PBE gives the point defect Sb$_{\mathrm{S}}$ (site 3 of 4) in 8H-ZnS (P6$_{3}$mc) (site fraction 1/24) a unit-cell parameter a of 3.864 angstrom, a c of 25.43 angstrom, an average nearest-neighbor distance at the 4-coordinate dopant site of 2.578 angstrom and a ΔV/V (per-atom volumes) of 1.857 %.

GLLB-SC gives a neutral C-on-Si antisite (site 1 of 2) in 4H-SiC (P63mc) (32-atom cell) a calculated widest DOS gap near the Fermi level E$_{F}$ of 3.149 eV and a calculated energy of the lowest unoccupied state relative to the highest occupied state of 3.149 eV. In the lab, undoped SiC (4H polytype, P63mc) shows a band gap of 3.26 eV.

r²SCAN predicts that In$_{2}$SbGa$_{6}$Al$_{3}$P$_{12}$ (C2) has an average volume per atom of 21.8 Å3/atom.

PBE gives the neutral point defect H$_{\mathrm{i}}$ in body-centered cubic W (32-atom supercell) a maximum host-atom displacement Δr$_{max}$ of 0.065 angstrom.

LDA predicts that the neutral point defect S$_{\mathrm{Se}}$ (site 1 of 2) in ordered HfS$_{0.5}$SeTe$_{0.5}$ (P3m1) (24-atom supercell) (remark: doubtful) has a density of states within about 0.4 eV of the Fermi energy of 0.167 states/eV per atom.

WC gives a (110)-oriented surface of L10 PtNi (P4/mmm) (film 5.7 angstroms in thickness) a density of states within about 0.2 eV of the Fermi energy of 1.698 states/eV per atom, a near-E$_{F}$ spin polarization of -44.20 % and a highest spin magnetic moment among all atomic sites of 0.836 μ_B.

PBE predicts that a (11-20)-oriented surface of CoRh (P-6m2) (film 5.2 angstroms in thickness) has a workfunction of 4.24 eV.

PBE gives the neutral point defect V$_{\mathrm{Ge}}$ (site 1 of 11) in Ge$_{11}$Si$_{3}$ (P1) (42-atom simulation cell, Si-rich chemical potentials) (remark: doubtful: it includes the strain energy of another functional's geometry) a formation enthalpy of 2.56 eV.

AM05 gives ordered TiPtGe$_{0.5}$Si$_{0.5}$ (R3m) a m$_{h}$* (harmonic average over directions) of 0.703 mₑ.

PBE predicts that the point defect Ti$_{\mathrm{V}}$ in Al$_{3}$VO$_{6}$ (R3) (site fraction 1/4) has a net spin magnetic moment per cell of 7 μ_B and a highest spin magnetic moment among all atomic sites of 1.654 μ_B.

PBE gives pyrite-type PdSe$_{2}$ a density of states within about 0.4 eV of the Fermi energy of 0.592 states/eV per atom.

MACE-MPA-0 (machine-learned potential) gives Sc2InAlN4 (Pmmm) an incompressibility of 203 GPa.

MACE-MPA-0 (machine-learned potential) gives the point defect In$_{\mathrm{Ir}}$ in IrRuSi$_{2}$ (P4/mmm) (site fraction 1/8) a substitution energy E$_{sub}$ of 3.66 eV.

PBEsol gives Ti3CrN4 (C2/m) an E$_{form}$ of -1.58 eV atom⁻¹.

HSE06 gives a two-dimensional (2D) nanosheet of BN a calculated widest DOS gap near the Fermi level E$_{F}$ of 5.619 eV and a calculated energy of the lowest unoccupied state relative to the highest occupied state of 5.619 eV.

PBE predicts that TiTaHf$_{2}$Si$_{8}$ (Pm) (remark: doubtful: it includes the strain energy of another functional's geometry) has a mixing energy relative to HfTiSi$_{4}$ and HfTaSi$_{4}$ in the P21/m structure of -3.667 meV per atom.

PBEsol predicts that the point defect Zr$_{\mathrm{La}}$ in LaB$_{6}$ (Pm-3m) (site fraction 1/4) has a density of states within about 0.4 eV of the Fermi energy of 0.143 states/eV per atom.

r2SCAN+D3(BJ) gives MgCeLuGe2 (Cmmm, #65) (remark: doubtful: it includes the strain energy of another functional's geometry) an E$_{form}$ of -0.78 eV atom⁻¹.

LDA gives the (10-10) surface of hexagonal diamond Si (P63/mmc) (6.7 Å film, hydrogen-capped) a VBM depth below vacuum of 4.68 eV.

optB88-vdW predicts that the (11-20) surface of In2GaP3 (P3m1) (6.1 Å film) (remark: doubtful: it includes the strain energy of another functional's geometry) has a surface energy per unit area of 0.80 J m⁻².

PBEsol predicts that a (100)-oriented surface of NiPtCo (P4/nmm) (film 6.6 angstroms in thickness) has a surface energy per unit area of 2.48 J m⁻².

LDA gives a (110)-oriented surface of NaTl-type AlLi (film 6.7 angstroms in thickness) a workfunction of 4.21 eV.

r2SCAN+rVV10 predicts that a (110)-oriented surface of Mo$_{2}$WTa (Fm-3m) (film 9.0 angstroms in thickness) (remark: doubtful: it includes the strain energy of another functional's geometry) has a surface energy per unit area of 3.40 J m⁻².

PBEsol gives the point defect Sb$_{\mathrm{Si}}$ (site 2 of 2) in SiO$_{2}$ (P2$_{1}$) (site fraction 1/12) a calculated widest DOS gap near the Fermi level E$_{F}$ of 3.223 eV and a calculated energy of the lowest unoccupied state relative to the highest occupied state of 0.642 eV. In the lab, undoped SiO2 (phase not stated) shows a band gap of 9.0 eV (300 K).

PBE predicts that the (110) surface of Ca3BN3 (P4/mmm) (5.1 Å film) has a calculated direct gap E$_{g}$,dir of 0.922 eV.

PBEsol predicts that ordered Mg$_{2}$Sn$_{0.5}$Si$_{0.5}$O$_{4}$ (F-43m) (remark: doubtful) has a m$_{h}$* (harmonic average over directions) of 3.605 mₑ.

SevenNet-0 (machine-learned potential) predicts that Fe$_{9}$Y$_{2}$Gd (R3m) has a Hill-averaged shear modulus G$_{H}$ of 34.80 GPa, an E$_{VRH}$ of 92.37 GPa, a highest phonon frequency at q = 0 for the cell used in the calculation of 305.2 cm^-1, a ν$_{VRH}$ of 0.327, an aggregate compressional wave velocity V$_{P}$ of 4.220 km/s and a polycrystalline transverse sound velocity of 2.139 km/s.

PBE+D3(BJ) predicts that HfSSe (C2/m) has a unit-cell parameter a of 13.44 angstrom, a unit-cell parameter b of 3.656 angstrom, a c of 6.321 angstrom, a mass per unit volume of 6.959 g/cm³, a mean NN distance of 2.579 angstrom and a lattice parameter β (conventional cell) of 117.1 °.

PBE+U predicts that the neutral point defect V$_{\mathrm{Se}}$ in Se (P3$_{1}$21) (27-atom supercell) (remark: doubtful: the moment doesn't fit the electron count, so bands are partly filled on this k-mesh) has a net spin magnetic moment per cell of 0.503 μ_B and a highest spin magnetic moment among all atomic sites of 0.060 μ_B.

LDA predicts that a (110)-oriented surface of V$_{2}$CB (P4/mmm) (film 4.2 angstroms in thickness) (remark: doubtful: it includes the strain energy of another functional's geometry) has a surface energy per unit area of 2.25 J m⁻².

r2SCAN+D3(BJ) gives a two-dimensional (2D) nanosheet of BiTeCl (P6$_{3}$mc) (1L) (remark: doubtful) a CBM depth below vacuum of 4.97 eV.

rev-vdW-DF2 predicts that As substituting for Se (site 3 of 6) in NbWSSe3 (P3m1) (16.7% As) has a density of states within about 0.4 eV of the Fermi energy of 0.611 states/eV per atom.